DFT results

LDA gives the (11$\bar{2}$0) facet of In$_{2}$AlSb$_{3}$ (indium aluminum antimonide) (P3m1) (6.8-Å-thick slab) (remark: doubtful: it includes the strain energy of another functional's geometry) a γ$_{surf}$ of 0.61 J/m2.

PBEsol predicts that Cs$_{2}$LiVO$_{4}$ (cesium lithium vanadium oxide) (Cmc2$_{1}$) has a cell length a of 5.999 Å, a lattice constant b of 12.12 Å, a lattice parameter c of 8.135 Å, a mass per unit volume of 4.353 g/cm^3, a ⟨d$_{NN}$⟩ of 2.073 Å and a mean Li–neighbor distance (4 nearest neighbors) of 1.967 Å. When it is measured, a = 6.105, b = 12.226, c = 8.155 Å (on the paper's own axes).

PBEsol gives the (100) surface of AuBiTe4 (P2/m) (11.7 Å film) a γ$_{surf}$ of 0.24 J/m2.

MACE-MPA-0 (machine-learned potential) predicts that LaYTaNbO$_{8}$ (P2) has a V/N of 13.4 A^3/atom.